Simulation summary

Q: What does r²SCAN give for NaCaNi2F7 (Imma)?
A: The maximum atom-resolved spin moment is 1.760 μ_B.

Task: estimate the rev-vdW-DF2 result for Br2Ni (#166).
Answer: maximum atom-resolved spin moment 1.346 μ_B
Experiment gives it an ordered moment of 2 μB (CdCl2 type, for Ni).

Q: What does PBE+U give for F7K2RbV (#127)?
A: The maximum atom-resolved spin moment is 0.980 μ_B.

Q: What does PBEsol give for Ni2ReSn (#225) (lattice fixed to that of Ni2MnSn)?
A: The maximum atom-resolved spin moment is 0.591 μ_B.

Q: What does vdW-DF-cx give for Mn4SeTe3 (Pmm2) (+5.4% shear strain between [100] and [001])?
A: The maximum atom-resolved spin moment is 3.816 μ_B.

Q: What does PBE+U give for CoFO4S (#15)?
A: The maximum atom-resolved spin moment is 3.150 μ_B.

Task: estimate the LDA result for Co2MgO3 (#44) (remark: not the ground state).
Answer: maximum atom-resolved spin moment 2.444 μ_B

Task: estimate the PBE result for BCMnNb (#62).
Answer: maximum atom-resolved spin moment 0.000 μ_B

Q: What does r²SCAN give for BrClH4MnO2 (#8) (ε_[010] = +1.5%, uniaxial)?
A: The maximum atom-resolved spin moment is 4.562 μ_B.

Task: estimate the PBEsol result for Ba2ZrMoO6 (Fm-3m) (-3.6% uniaxial strain along [111]) (remark: doubtful).
Answer: maximum atom-resolved spin moment 0.389 μ_B

Task: estimate the HSE06 result for cubic CaRuO3 (Pm-3m).
Answer: maximum atom-resolved spin moment 1.129 μ_B

Q: What does LAK give for Mn3Sn (P63/mmc) (+1% biaxial strain in the (0001) plane)?
A: The maximum atom-resolved spin moment is 3.175 μ_B.
As measured, unstrained Mn3Sn (P63/mmc) has an ordered moment of 3 μB (for Mn, by neutron diffraction).

Q: What does PBE give for cubic Co3O4?
A: The maximum atom-resolved spin moment is 2.287 μ_B.
In experiments on it, the ordered moment is 3.4 μB (spinel, for Co, neutron diffraction).

Q: What does r²SCAN give for Mn2O5Sr3 (#71)?
A: The maximum atom-resolved spin moment is 3.760 μ_B.

Q: What does HSE06@PBE give for IrLi2O3 (#12) (ε_[001] = +2%, uniaxial)?
A: The maximum atom-resolved spin moment is 0.557 μ_B.
In experiments on IrLi2O3 (Fddd), the ordered moment is 0.47 μB (for Ir, for a moment that rotates on an ellipse, at 5.6 K, by neutron diffraction, on a powder).

Q: What does PBE give for MnP-type FeAs (Pnma)?
A: The maximum atom-resolved spin moment is 1.535 μ_B.
Experiment gives FeAs (Pnma) an ordered moment of 0.5 μB (orthorhombic MnP-type, powder, for Fe, 12 K, neutron diffraction).

Task: estimate the PBEsol result for CrMnO4 (#11) (ε_[001] = -1.6%, uniaxial).
Answer: maximum atom-resolved spin moment 2.802 μ_B, strain energy 0.799 meV per atom and uniaxial normal stress (compression negative) -1.470 GPa

Q: What does PW91 give for ErTlTe2 (R-3m)?
A: The maximum atom-resolved spin moment is 2.541 μ_B.

Task: estimate the PBE result for MnTe (P63/mmc) (-1% biaxial strain in the (0001) plane).
Answer: maximum atom-resolved spin moment 4.492 μ_B, strain energy 1.412 meV per atom and mean in-plane stress σ_∥ (positive = tensile) -0.896 GPa
Measurements on MnTe (P63/mmc) find an ordered moment of 4.62 μB (for Mn, at 2 K, by neutron diffraction, on a single crystal).

Task: estimate the PBE+U result for Ca2CoO6V (#8).
Answer: maximum atom-resolved spin moment 0.000 μ_B

Task: estimate the PBE+U result for CrO6SeY (#163).
Answer: maximum atom-resolved spin moment 2.890 μ_B

Q: What does PBE give for Co4Fe2PbSi (#166)?
A: The maximum atom-resolved spin moment is 2.735 μ_B.

Q: What does BLYP give for MnSe (#166)?
A: The maximum atom-resolved spin moment is 4.158 μ_B.

Task: estimate the PBE+U result for F5KMnPd (#74).
Answer: maximum atom-resolved spin moment 4.640 μ_B

Q: What does r2SCAN+rVV10 give for MoReTe4 (P-6m2) (at 3 GPa) (remark: doubtful)?
A: The maximum atom-resolved spin moment is 0.999 μ_B.

Task: estimate the HSE06 result for Mn6SSe4Te (#156).
Answer: maximum atom-resolved spin moment 4.530 μ_B

Q: What does revPBE give for EuGe2Ni2 (#139)?
A: The maximum atom-resolved spin moment is 6.617 μ_B.

Task: estimate the HSE06 result for ClFeO3Sr2 (#129) (opposite spins on successive (100) layers).
Answer: maximum atom-resolved spin moment 4.154 μ_B
When ClFeO3Sr2 (P4/nmm) is measured, the ordered moment is 3.929 μB (for Fe, 4 K, neutron powder diffraction).

Task: estimate the LDA result for LaO2TeTi (#123) (remark: doubtful).
Answer: maximum atom-resolved spin moment 0.000 μ_B

Task: estimate the PBEsol result for Al2GdO6Yb (#164) (remark: 4f moments left out).
Answer: maximum atom-resolved spin moment 6.767 μ_B

Task: estimate the PBE result for C4FeY2 (#72).
Answer: maximum atom-resolved spin moment 0.000 μ_B

Q: What does r²SCAN give for Na4Li2Mn3O6 (C2/c)?
A: The maximum atom-resolved spin moment is 4.380 μ_B.